DFT results

At the r²SCAN+U level, MoFeO3 (Pnma, orthorhombic) shows a magnetisation with spins free to turn of 0.00 T and a net moment per magnetic atom with spins free to turn of 0.00 μB.
At the r2SCAN level, MnSr2OS3 (P2, monoclinic) shows a volume of 21.4 Å³ per atom.
According to r²SCAN+rVV10, C2N2Se2 (P212121, orthorhombic) has a bulk modulus of 11 GPa.
At the r2SCAN level, AlFe4Y2Si3 (Amm2, orthorhombic) shows a density of 5.32 g/cm³, an energy above competing phases of 68 meV/atom, a cohesive energy of 4.92 eV/atom and a states at Fermi level of 0.47 per eV per atom.
According to r²SCAN+rVV10, V4SbTe3 (P63/mmc, hexagonal) has a density of 6.70 g/cm³, an energy above competing phases of 33 meV/atom, a cohesive energy of 4.27 eV/atom and a states at Fermi level of 0.39 per eV per atom.
At the r2SCAN level, Mn2VLa (P21/c, monoclinic) shows a volume of 20.4 Å³ per atom.
At the r²SCAN+rVV10 level, Hg2ZnO3 (Cc) shows a density of 9.63 g/cm³, an energy above competing phases of 57 meV/atom and a cohesive energy of 2.75 eV/atom.
At the r2SCAN level, VRh2O6 (P42/mnm, tetragonal) shows a net moment of 0.09 μB per atom.
At the r2SCAN level, ScNbO3 (P1) shows an energy of formation of -3.25 eV per atom.
According to r2SCAN, Mn3V2C3 (C2/m, monoclinic) has a volume of 10.4 Å³ per atom.
At the r²SCAN+rVV10 level, In2Te3 (C2/m) (no spin) shows a volume of 36.5 Å³ per atom. Experiment gives In2Te3 (F-43m) a volume of 35.18 Å³/atom (diffraction).
According to r2SCAN, Nb11CrN6 (Cm, monoclinic) has a bulk modulus of 256 GPa.